Calculated properties

orthorhombic STe₃Zn₄ (space group Pmm2); r²SCAN; calculated density 5.378 g cm⁻³; average nearest-neighbour interatomic distance 2.497 Å; unit-cell parameter a 4.205 Å; b 8.428 Å; unit-cell parameter c 5.894 Å; mean nearest-neighbour (NN) distance of zinc for a coordination number of 4 2.574 Å
tetragonal GeSc₂Si₂ (space group P4/mbm); r²SCAN; calculated density 4.068 g cm⁻³; average nearest-neighbour interatomic distance 2.563 Å; unit-cell parameter a 6.749 Å; unit-cell parameter c 3.920 Å; mean bond length between the Ge site and its 4 nearest neighbours 2.680 Å
SrCa2As2 (space group P-3m1); r²SCAN; calculated density 3.434 g cm⁻³; average nearest-neighbour interatomic distance 2.994 Å; unit-cell parameter a 4.818 Å; unit-cell parameter c 7.642 Å; mean bond length between the As site and its 7 nearest neighbours 3.120 Å
CuAl2-type Ta2Ni (space group I4/mcm); r²SCAN; calculated density 15.07 g cm⁻³; average nearest-neighbour interatomic distance 2.556 Å; unit-cell parameter a 6.189 Å; unit-cell parameter c 4.841 Å; mean nearest-neighbour (NN) distance of tantalum for a coordination number of 15 2.982 Å; vs expt.: a = 6.216, c = 4.872 Å (diffraction)
Ta2V4N3 (space group C2/m); r²SCAN; calculated density 9.850 g cm⁻³; average nearest-neighbour interatomic distance 2.022 Å; unit-cell parameter a 5.046 Å; b 8.666 Å; unit-cell parameter c 4.689 Å; β (conventional cell) 92.29 deg
cubic Mn₇Pd (space group Im-3m); r²SCAN; calculated density 6.549 g cm⁻³; average nearest-neighbour interatomic distance 2.724 Å; unit-cell parameter a 6.291 Å; mean bond length between the Mn site and its 8 nearest neighbours 2.724 Å
cubic BCGd₂Rh₆ (space group Fm-3m); GGA-PBEsol; calculated density 11.10 g cm⁻³; average nearest-neighbour interatomic distance 2.230 Å; unit-cell parameter a 8.297 Å; mean bond length between the Gd site and its 12 nearest neighbours 2.934 Å
kesterite-type copper zinc germanium sulfide; r²SCAN; calculated density 4.406 g cm⁻³; average nearest-neighbour interatomic distance 2.274 Å; unit-cell parameter a 5.307 Å; unit-cell parameter c 10.53 Å; mean bond length between the Ge site and its 4 nearest neighbours 2.255 Å; vs expt.: a = 5.342, c = 10.51 Å (X-ray diffraction); Cu2ZnGeS4 (orthorhombic, Pmn21): density 4.34 g/cm³ (experimental density)
rhombohedral indium oxide (space group R3m); r²SCAN; calculated density 6.830 g cm⁻³; average nearest-neighbour interatomic distance 2.127 Å; unit-cell parameter a 3.513 Å; unit-cell parameter c 18.94 Å; mean first-shell distance at the In site 2.180 Å; vs expt.: In2O3 (phase not stated): density 7.179 g/cm³ (cubic)
triclinic AlNbW₁₀ (space group P-1); r²SCAN; calculated density 17.00 g cm⁻³; average nearest-neighbour interatomic distance 2.714 Å; unit-cell parameter a 5.253 Å; b 6.331 Å; unit-cell parameter c 6.915 Å; mean bond length between the Al site and its 8 nearest neighbours 2.776 Å
tetragonal indium arsenate (space group I4₁/a); GGA-PBEsol; calculated density 6.422 g cm⁻³; average nearest-neighbour interatomic distance 1.807 Å; unit-cell parameter a 4.856 Å; unit-cell parameter c 11.13 Å; mean bond length between the In site and its 8 nearest neighbours 2.285 Å
rhombohedral CCu₂Ti₂ (space group R-3m); r²SCAN; calculated density 6.050 g cm⁻³; average nearest-neighbour interatomic distance 2.233 Å; unit-cell parameter a 3.022 Å; unit-cell parameter c 24.45 Å; mean bond length between the Cu site and its 13 nearest neighbours 2.831 Å